Calculated properties

Within DFT (PBE), B2 CaCd (Pm-3m) is found to have an isotropically averaged Drude plasma energy of 6.030 eV, a product of resistivity and electron mean free path, averaged over directions of 10.90 10⁻¹⁶ Ω m², a VRH Poisson's ratio of 0.246, a polycrystalline longitudinal sound velocity of 3.596 km s⁻¹, an aggregate shear-wave velocity V_S of 2.086 km s⁻¹ and a Θ_D (elastic) of 225.8 K.
Within DFT (PBEsol), CsCl-type ruthenium monosilicide (+1.5% [110] uniaxial strain) is found to have an isotropically averaged Drude plasma energy of 5.383 eV, a product of resistivity and electron mean free path, averaged over directions of 18.68 10⁻¹⁶ Ω m², a total energy per atom referenced to zero strain of 1.772 meV per atom and a tension-positive uniaxial stress of 3.325 GPa.
Within DFT (PBEsol), ordered AgIn0.5Ga0.5 (P4/mmm, No. 123) is found to have an isotropically averaged Drude plasma energy of 9.001 eV, a basal-plane Drude plasma energy ħω_p of 9.158 eV, a c-axis Drude plasma frequency of 8.680 eV, a product of resistivity and electron mean free path, averaged over directions of 8.092 10⁻¹⁶ Ω m², a resistivity–mean free path product in the basal plane of 7.732 10⁻¹⁶ Ω m² and a ρλ along the c-axis of 8.924 10⁻¹⁶ Ω m².
Within r2SCAN meta-GGA, tantalum nitride (P-62m, No. 189) is found to have an isotropically averaged Drude plasma energy of 3.233 eV, a basal-plane Drude plasma energy ħω_p of 3.233 eV, a c-axis Drude plasma frequency of 3.234 eV, a product of resistivity and electron mean free path, averaged over directions of 36.29 10⁻¹⁶ Ω m², a resistivity–mean free path product in the basal plane of 35.13 10⁻¹⁶ Ω m² and a ρλ along the c-axis of 38.85 10⁻¹⁶ Ω m².
B2 RhY was studied in r2SCAN meta-GGA (remark: doubtful), where its isotropically averaged Drude plasma energy equals 4.584 eV.
Within DFT (PBEsol), HfN2W (P-6m2, No. 187) (remark: doubtful) is found to have an isotropically averaged Drude plasma energy of 1.878 eV, a basal-plane Drude plasma energy ħω_p of 2.214 eV and a resistivity–mean free path product in the basal plane of 32.07 10⁻¹⁶ Ω m².
AgSn2 (Fm-3m, No. 225) (using the PtSn2 cell parameters) was studied in r2SCAN meta-GGA, where its isotropically averaged Drude plasma energy equals 8.596 eV and its product of resistivity and electron mean free path, averaged over directions equals 8.871 10⁻¹⁶ Ω m².
cubic Laves phase Ir2La was studied in DFT (PBEsol), where its isotropically averaged Drude plasma energy equals 2.458 eV and its product of resistivity and electron mean free path, averaged over directions equals 31.58 10⁻¹⁶ Ω m².
CaGaO (P4/nmm, No. 129) was studied in DFT (PBEsol), where its isotropically averaged Drude plasma energy equals 5.984 eV, its basal-plane Drude plasma energy ħω_p equals 7.283 eV, its c-axis Drude plasma frequency equals 1.156 eV, its product of resistivity and electron mean free path, averaged over directions equals 15.66 10⁻¹⁶ Ω m², its resistivity–mean free path product in the basal plane equals 10.66 10⁻¹⁶ Ω m² and its ρλ along the c-axis equals 256.2 10⁻¹⁶ Ω m².
body-centered cubic niobium was studied in DFT (PBEsol), where its isotropically averaged Drude plasma energy equals 9.383 eV and its product of resistivity and electron mean free path, averaged over directions equals 3.853 10⁻¹⁶ Ω m². When Nb (Im-3m) is measured, the plasma energy is 7.21 eV (from infrared Drude fit, optical) and the product of resistivity and mean free path is 3.7 10⁻¹⁶ Ω m² (the empirical constant of Goodman and Kuhn).
AuGeSc (P63mc, No. 186) (P = 5 GPa) was studied in DFT (PBEsol), where its isotropically averaged Drude plasma energy equals 1.679 eV, its basal-plane Drude plasma energy ħω_p equals 1.845 eV, its c-axis Drude plasma frequency equals 1.284 eV, its product of resistivity and electron mean free path, averaged over directions equals 62.26 10⁻¹⁶ Ω m² and its resistivity–mean free path product in the basal plane equals 63.54 10⁻¹⁶ Ω m².
Within DFT (PBEsol), AuGeLu (P63mc, No. 186) is found to have an isotropically averaged Drude plasma energy of 1.709 eV, a basal-plane Drude plasma energy ħω_p of 1.884 eV, a c-axis Drude plasma frequency of 1.290 eV, a product of resistivity and electron mean free path, averaged over directions of 79.91 10⁻¹⁶ Ω m², a resistivity–mean free path product in the basal plane of 67.94 10⁻¹⁶ Ω m² and a ρλ along the c-axis of 123.4 10⁻¹⁶ Ω m².
hcp zinc was studied in WC, where its isotropically averaged Drude plasma energy equals 9.200 eV, its basal-plane Drude plasma energy ħω_p equals 8.423 eV, its c-axis Drude plasma frequency equals 10.59 eV, its product of resistivity and electron mean free path, averaged over directions equals 9.207 10⁻¹⁶ Ω m², its resistivity–mean free path product in the basal plane equals 10.57 10⁻¹⁶ Ω m² and its ρλ along the c-axis equals 7.316 10⁻¹⁶ Ω m². In experiments on it, the plasma energy is 10 eV.
Within DFT (PBE), CsCl-type CuPd is found to have an isotropically averaged Drude plasma energy of 5.701 eV, a product of resistivity and electron mean free path, averaged over directions of 9.674 10⁻¹⁶ Ω m² and a VRH Poisson's ratio of 0.365.
TiAl3-type Ga3Ta ((001) plane strained biaxially by -1.2%) was studied in DFT (PBEsol) (remark: doubtful), where its isotropically averaged Drude plasma energy equals 2.779 eV, its product of resistivity and electron mean free path, averaged over directions equals 34.75 10⁻¹⁶ Ω m² and its ρλ along the c-axis equals 27.90 10⁻¹⁶ Ω m².
Al3N2P (P3m1) was studied in DFT (PBEsol) (remark: doubtful), where its isotropically averaged Drude plasma energy equals 2.977 eV, its basal-plane Drude plasma energy ħω_p equals 3.212 eV and its ρλ along the c-axis equals 52.00 10⁻¹⁶ Ω m².
osmium dioxide (P42/mnm, No. 136) was studied in r2SCAN meta-GGA, where its isotropically averaged Drude plasma energy equals 3.431 eV, its basal-plane Drude plasma energy ħω_p equals 3.562 eV, its c-axis Drude plasma frequency equals 3.155 eV, its product of resistivity and electron mean free path, averaged over directions equals 16.80 10⁻¹⁶ Ω m², its resistivity–mean free path product in the basal plane equals 15.54 10⁻¹⁶ Ω m² and its ρλ along the c-axis equals 20.06 10⁻¹⁶ Ω m².
Within r2SCAN meta-GGA, NbCu (P63/mmc) is found to have an isotropically averaged Drude plasma energy of 2.819 eV, a basal-plane Drude plasma energy ħω_p of 2.867 eV, a c-axis Drude plasma frequency of 2.722 eV, a product of resistivity and electron mean free path, averaged over directions of 25.64 10⁻¹⁶ Ω m², a resistivity–mean free path product in the basal plane of 25.13 10⁻¹⁶ Ω m² and a ρλ along the c-axis of 26.72 10⁻¹⁶ Ω m².
Within AM05, fcc calcium ((111) plane strained biaxially by +1%) (remark: doubtful) is found to have an isotropically averaged Drude plasma energy of 4.032 eV and a basal-plane Drude plasma energy ħω_p of 4.034 eV.
Within DFT (PBEsol), NSc3Y (Pm-3m, No. 221) is found to have an isotropically averaged Drude plasma energy of 4.062 eV, a product of resistivity and electron mean free path, averaged over directions of 8.357 10⁻¹⁶ Ω m², a VRH Poisson's ratio of 0.367, a polycrystalline longitudinal sound velocity of 5.279 km s⁻¹, an aggregate shear-wave velocity V_S of 2.418 km s⁻¹ and a Θ_D (elastic) of 303.1 K.